MACE-MPA-0 (machine-learned potential) run on Nb2Ta2Co6AgIr in R3m, 2 + 2 superlattice finished: volume = 14 Å³ per atom
r²SCAN run on Ga3Al3Cu4Sc2 in P6/mmm, (1,1) superlattice finished: volume = 15 Å³ per atom
GGA-PBEsol run on strontium superoxide in P2/m finished: volume = 15 Å³ per atom
GGA-PBEsol run on TiTaSi in P4/mbm, (1,1) superlattice finished: volume = 15 Å³ per atom
MACE-MPA-0 (machine-learned potential) run on Sn2CdCa4 in R-3m finished: volume = 31 Å³ per atom
rev-vdW-DF2 run on germanium(IV) selenide in P21/c finished: volume = 27 Å³ per atom
PET-OMAD-S+D3(BJ) (machine-learned potential) run on PbMgP2 in I-42d finished: volume = 25 Å³ per atom
GGA-PBEsol run on Al5Co6Ge in Cmmm finished: volume = 11 Å³ per atom
GGA-PBEsol run on Ni8WV in Pmmm, (1,1) superlattice finished: volume = 11 Å³ per atom
PET-OMat-S (machine-learned potential) run on Cu2GeSTe2 in Imm2 finished: volume = 24 Å³ per atom
HSE run on CdZnAu2Mg4Ba2 in P4mm, (2,2) superlattice finished: volume = 27 Å³ per atom
r²SCAN run on matlockite-type BaFI in P4/nmm finished: volume = 29 Å³ per atom; vs experiment: volume 28.74 Å³/atom (diffraction)
GGA-PBEsol run on CuDyOSe in P4/nmm finished: volume = 16 Å³ per atom
r²SCAN run on AuLa2LiO2TeS in Pmm2, (1,1) superlattice finished: volume = 20 Å³ per atom
SevenNet-0+D3(BJ) (machine-learned potential) run on CuBS2 in I-42d finished: volume = 14 Å³ per atom
GGA-PBEsol run on Ni4PdCoFe2 in P4/mmm, (1,1) superlattice finished: volume = 11 Å³ per atom
EAM (force field) run on Au4TiCu in Amm2, 1 + 1 superlattice finished: volume = 16 Å³ per atom
HSE run on cadmium silicon diphosphide chalcopyrite finished: volume = 21 Å³ per atom
HSE run on RhAlK2SeS3 in Cm, (2,2) superlattice finished: volume = 21 Å³ per atom
MACE-MPA-0 (machine-learned potential) run on CuLiBaO2 in P-4m2, (2,2) superlattice finished: volume = 17 Å³ per atom
PET-OMAD-S (machine-learned potential) run on Al2Pd4NbTi in P-3m1, (2,2) superlattice finished: volume = 16 Å³ per atom
r²SCAN run on LaAg2Al2 in I4/mmm finished: volume = 21 Å³ per atom
EAM (force field) run on FeCo4Pd3 in I4/mmm finished: volume = 13 Å³ per atom
SevenNet-0 (machine-learned potential) run on monoclinic barium bismuth oxide in C2/m finished: volume = 17 Å³ per atom; vs experiment: volume 16.51 Å³/atom (diffraction)